Simulation summary

With PET-OMat-S (machine-learned potential), we obtain for hexagonal CsBC in P-6m2 a formation energy from the elements of 0.84 eV/atom.

Calculations on orthorhombic InGaTeS2 in Cmc2_1 with r²SCAN+D3(BJ) yield a m_h* (harmonic average over directions) of 0.579 m₀, a highest Γ-point phonon frequency of the simulation cell of 381.3 1/cm and a formation energy referenced to the Cmc21 phases of InGaTe3 and InGaS3 of 4.392 meV/atom.

Calculations on hexagonal GdCuO2 in P6_3/mmc (biaxially strained by -2% in the (0001) plane) with DFT (PBEsol) yield an ε_zz (z normal to the (0001) plane) of 1.433 %.

With r²SCAN+rVV10, we obtain for ScAuCu in Cmcm a formation energy from the elements of -0.56 eV/atom.

Calculations on monoclinic SrGeAs2O8 in C2/m with r2SCAN meta-GGA yield a m_e* of 0.45 m₀.

Calculations on CuAl2-type FeGe2 with r2SCAN meta-GGA (remark: without LO-TO splitting) yield an ω_max(Γ) of 308 1/cm.

With B3PW91, we obtain for cubic antiperovskite Ca3GeO in Pm-3m a cell volume per atom of 21.1 Å^3/atom. Experimentally, it has a volume of 21.14 Å³/atom (diffraction).

Calculations on rhombohedral Na2LaO6I in R-3 (biaxially strained by -1% in the (11-20) plane) with DFT (PBEsol) (remark: without LO-TO splitting) yield an ω_max(Γ) of 737 1/cm.